Calculated properties

With a Pourbaix diagram (r2SCAN, with tabulated energies of ions and oxides), we obtain for N4Ta2Y [Cmcm] (pH: 7) an energy above the Pourbaix hull at pH = 7 and E = 1.23 V of 3.39 eV/atom, a proportion of atoms other than O and H forming aqueous or gaseous species at 1.23 V and pH 7 of 57 % and a V(O-containing solid products)/V(parent) at pH 7, E = 1.23 V of 1.4.
With r2SCAN, we obtain for B8Mn3Mo3 [Pmm2] a formation energy of -0.37 eV/atom.